crystal; symmetry; case; theory; remark; maximum zone-center phonon frequency (no LO-TO splitting) [cm^-1]; lab value
SnSi2Ge3; I-4m2; under biaxial strain of +1.5% in the (001) plane; DFT (PBE); without LO-TO splitting; 368; -
TaN; P6_3mc; -; DFT (PBEsol); without LO-TO splitting; 666; -
PtNiSi2; Pmc21; at 5 GPa; DFT (PBEsol); without LO-TO splitting; 422; -
ordered FeS0.5Se0.5; P-6m2; -; MACE-MPA-0 (machine-learned potential); without LO-TO splitting; 225; -
ordered Si0.5Sn0.5; P3m1; -; DFT (PBE); without LO-TO splitting; 435; -
HfSe2; -; sheet, +0.8% biaxial strain in its plane; SevenNet-0+D3(BJ) (machine-learned potential); without LO-TO splitting; 205; -
SiSb2O7; P6_3/m; -; DFT (PBE); without LO-TO splitting; 963; -
FeMnTi2; P4/mmm; under biaxial strain of +1.5% in the (001) plane; CHGNet 0.3.0 (machine-learned potential); without LO-TO splitting; 272; -
Nb2TaC3; R32; +1.5% uniaxial deformation along [0001]; DFT (PBEsol); without LO-TO splitting; 511; -
wurtzite InAs; P6_3mc; under biaxial strain of +1% in the (0001) plane; SevenNet-0 (machine-learned potential); without LO-TO splitting; 186; InAs (P63mc): highest zone-centre phonon 217.2 cm⁻¹ (nanostructure, 78 K, Raman scattering)
ordered Cd0.25Zn0.75S0.5Se0.5; P3m1; -; DFT (PBE); without LO-TO splitting; 305; -
Al2YScN4; Pm; -; PET-MAD-S 1.6 (machine-learned potential); without LO-TO splitting; 735; -
WRbO3; Pm-3m; -; DFT (PBEsol); without LO-TO splitting; 565; -
HgCd2Se3; I-4m2; -; DFT (PBE); without LO-TO splitting; 187; -
Sc2GaN3; P-3m1; -1.6% uniaxial strain along [11-20]; DFT (PBEsol); without LO-TO splitting; 656; -
ZnO; -; +3% biaxial strain in (0001), no Poisson relaxation; PET-MAD-S 1.6 (machine-learned potential); without LO-TO splitting; 504; ZnO (P63mc): highest zone-centre phonon 552 cm⁻¹ (the silent B1 mode, at 10 K, by inelastic neutron scattering, on a single crystal)
wurtzite Si0.5Ge0.5; P6_3mc; +2.4% biaxial strain in (10-10), no Poisson relaxation; DFT (PBEsol); without LO-TO splitting; 392; Si0.5Ge0.5 (diamond-type random alloy, Fd-3m): highest zone-centre phonon 490 cm⁻¹ (film, 300 K, Raman scattering)
hexagonal GaInO3; -; under 3 GPa; DFT (PBEsol); without LO-TO splitting; 665; -
NbZrHf2N4; P2/m; -; SevenNet-0 (machine-learned potential); without LO-TO splitting; 524; -
ordered In0.5Ga0.5P0.5As0.5; Pmm2; under biaxial strain of -1.5% in the (001) plane; DFT (PBE); without LO-TO splitting; 314; -
SnAu2Pd; F-43m; -; MACE-MPA-0 (machine-learned potential); without LO-TO splitting; 116; -
matlockite-type BaFCl; -; -; MACE-MPA-0 (machine-learned potential); without LO-TO splitting; 272; -
AlBiSc2O6; R3; -; DFT (r2SCAN); without LO-TO splitting; 661; -
B2 PdCu; Pm-3m; under biaxial strain of -1% in the (001) plane; MEAM (force field); without LO-TO splitting; 180; -